BaPtGaSn2 in I4mm was studied in DFT-PBEsol, where its ρ(300 K) equals 23.6 μΩ-cm.
ordered Hf0.5Zr1.5Ga in Fmm2 was studied in DFT-PBEsol, where its ρ(300 K) equals 37.3 μΩ-cm.
Within DFT-r2SCAN, MoTaC2 in P63/mmc is found to have a ρ(300 K) of 40.0 μΩ-cm.
As measured, unstrained Zr2CS (211 MAX phase, hexagonal, P63/mmc) has a resistivity of 176 μΩ cm (ceramic, 99.2% dense, 293.15 K, four-probe). Within DFT-r2SCAN, zirconium carbosulfide MAX phase (-1.5% biaxial strain in the (10-10) plane) is found to have a ρ(300 K) of 16.7 μΩ-cm.
Ti3Ru4Cu in R-3m (on the lattice of Ti3Ru4Al) was studied in DFT-r2SCAN, where its ρ(300 K) equals 28.1 μΩ-cm.
Rh2PdSn in I4/mmm was studied in DFT-PBEsol, where its ρ(300 K) equals 26.8 μΩ-cm.
Measurements on TiAl3 (phase not stated) find a resistivity of 16.5 μΩ cm (fused sample). titanium trialuminide in Pmmm was studied in DFT-r2SCAN, where its ρ(300 K) equals 19.6 μΩ-cm.
Within DFT-PBEsol, ZrVCu2Ge4 in P4mm is found to have a ρ(300 K) of 34.0 μΩ-cm.
Within DFT-r2SCAN, ZnCuSi in F-43m (on the lattice of AuCuSi) is found to have a ρ(300 K) of 8.4 μΩ-cm.
Within DFT-PBEsol, ZnAl3 in P-6m2 is found to have a ρ(300 K) of 5.1 μΩ-cm.
SrCa2LiN in P4/mmm (on the lattice of SrCa2AgN) was studied in DFT-r2SCAN, where its ρ(300 K) equals 20.5 μΩ-cm.
NbW2TiC4 in Cmm2 was studied in DFT-PBEsol, where its ρ(300 K) equals 62.8 μΩ-cm.